Simulation summary

With r2SCAN+rVV10, we obtain for RhTeCl (C2/m, no. 12) ([001]–[010] shear strain: +3.6%) (remark: doubtful) an electron effective mass m* of 0.46 m0.
With MACE-MPA-0 (machine-learned potential), we obtain for RhIrBaO6 (P-31c, no. 163) a formation energy per atom of -1.43 eV atom⁻¹.
With DFT-r2SCAN, we obtain for MnCrW2 (Fm-3m, no. 225) (lattice parameters set to Nb2CrMn values) a bulk modulus B0 of 185 GPa.
Calculations on GaFe4Ti3 (P4/mmm, no. 123) (biaxially strained by +4.5% in the (001) plane) with PET-OMat-S (machine-learned potential) yield an E(ε) − E(0) of 51.68 meV per atom and an average in-plane stress (tensile positive) of 13.21 GPa.
With PET-OMAD-S (machine-learned potential), we obtain for TlSe-type InTlSe2 a G_VRH of 14.76 GPa, a VRH Young's modulus of 37.69 GPa, an elastic stiffness coefficient c11 of 46.01 GPa, an elastic stiffness coefficient c12 of 17.44 GPa, an elastic stiffness coefficient c13 of 13.78 GPa and an elastic stiffness coefficient c33 of 75.69 GPa. Experimentally, it has a C11 of 42.11 GPa (single crystal, ultrasonic pulse-echo overlap), a C12 of 12.59 GPa (single crystal, ultrasonic pulse-echo overlap), a C13 of 8.93 GPa (single crystal, ultrasonic pulse-echo overlap) and a C33 of 83.54 GPa (single crystal, ultrasonic pulse-echo overlap).
Calculations on Al7NP6 (R3m, no. 160) with DFT-PBEsol yield an electron effective mass m* of 0.28 m0.
Calculations on Li2Se2AsPS2 (Pm, no. 6) with DFT-r2SCAN yield a calculated bandgap energy of 0.00 eV.
With DFT-r2SCAN, we obtain for Al2Ru3Si (Cmmm, no. 65) a calculated bandgap energy of 0.00 eV.
With MACE-MPA-0 (machine-learned potential), we obtain for Pt3Fe2Mn2 (Imm2, no. 44) a bulk modulus B0 of 128 GPa.
With PET-OMat-S (machine-learned potential), we obtain for rhombohedral Lu6MoO12 (R-3) (remark: without LO-TO splitting) a highest-frequency Γ mode without LO–TO splitting of 737 1/cm.
With MACE-MPA-0 (machine-learned potential), we obtain for ZnLuPO (R-3m, no. 166) (-2.4% uniaxial strain parallel to [0001]) an E(ε) − E(0) of 4.930 meV per atom and a uniaxial stress (+ tensile, − compressive) of -4.070 GPa.
Calculations on C3H7PO2 (P-1, no. 2) with r2SCAN+D3(BJ) yield a harmonic mean of the directional hole effective masses of 2.485 m0.
With PET-OMat-S (machine-learned potential), we obtain for Cd5MgSTe5 (Pmm2) a wavenumber of the lowest-lying optical phonon at the Brillouin zone centre (negative if imaginary) of 25.93 1/cm.
With MACE-MPA-0 (machine-learned potential), we obtain for W2MoTa3C3 (P3m1, no. 156) a bulk modulus B0 of 306 GPa.
With SevenNet-0 (machine-learned potential), we obtain for Sn2Li4S5O (Cm, no. 8) a G_VRH of 12.82 GPa, a VRH Young's modulus of 33.78 GPa, a ν (Hill average) of 0.317, a vL (polycrystal) of 3.968 km s⁻¹, a polycrystalline shear wave velocity of 2.052 km s⁻¹ and a Debye temperature from elastic constants of 251.7 K.
With PET-OMat-S (machine-learned potential), we obtain for Ta2CrOs (P4/mmm) a bulk modulus B0 of 248 GPa.
Calculations on HgInLaS3 (Cmcm, no. 63) (+0.5% uniaxial strain parallel to [100]) with DFT-PBEsol yield a V/N of 27.1 A^3/atom.
With DFT-PBEsol, we obtain for CrGa (Pm-3m) (-0.8% uniaxial strain along [111]) a V/N of 13.7 A^3/atom. In the lab, unstrained CrGa (R-3m) shows a volume of 13.78 Å³/atom (diffraction).
Calculations on Ga3AlO6 (R3, no. 146) (biaxially strained by +2% in the (0001) plane) with GLLB-SC (remark: doubtful) yield a harmonic mean of the directional hole effective masses of 1.877 m0.
With DFT-HSE06, we obtain for CaCoAuSi2 (I-4m2) a bulk modulus B0 of 96 GPa.
Calculations on IrNi6Cu (P4/mmm) with DFT-PBEsol yield a formation energy per atom of 0.03 eV atom⁻¹.
Calculations on Al2YLaO6 (P4/mmm, no. 123) with MACE-MPA-0 (machine-learned potential) yield a bulk modulus B0 of 194 GPa.
Calculations on Al4AgPt2Ni (Pmmm, no. 47) with DFT-HSE06 yield a V/N of 14.2 A^3/atom.
Calculations on AlGa3PAs3 (P3m1, no. 156) with WC (remark: doubtful: it includes the strain energy of another functional's geometry) yield a formation energy per atom of -0.36 eV atom⁻¹.
With DFT-PBEsol, we obtain for L12 Fe3Ga (Pm-3m) a formation energy per atom of -0.14 eV atom⁻¹.
Calculations on In3Se (R-3m, no. 166) with DFT-HSE06 yield a V/N of 27.0 A^3/atom.
Calculations on InAlPAs (Pmn21) with DFT-PBEsol yield a wavenumber of the lowest-lying optical phonon at the Brillouin zone centre (negative if imaginary) of 61.45 1/cm.
With DFT-PBEsol, we obtain for SbGaH6 (Fm-3m) a DOS within ~0.2 eV of EF of 0.114 states/eV per atom.
With DFT-r2SCAN, we obtain for chalcopyrite CuBS2 (biaxially strained by +1.6% in the (100) plane) a V/N of 14.3 A^3/atom.
With DFT-r2SCAN, we obtain for B20 RuGe (P213, no. 198) (+0.75% uniaxial strain parallel to [001]) a lowest photon energy hν with α ≥ 10 μm⁻¹ of 0.787 eV, a reflectance at 589 nm of 54.14 %, an optical constant n at 589 nm of 5.091, a 589 nm extinction coefficient of 2.703, an optical constant n at 193 nm of 2.598 and a 193 nm extinction coefficient of 2.648.
With SCAN, we obtain for AlCsAsH (P3m1, no. 156) a V/N of 24.7 A^3/atom.
With DFT-r2SCAN, we obtain for Al3Ga5N4As4 (R3m, no. 160) a V/N of 16.5 A^3/atom.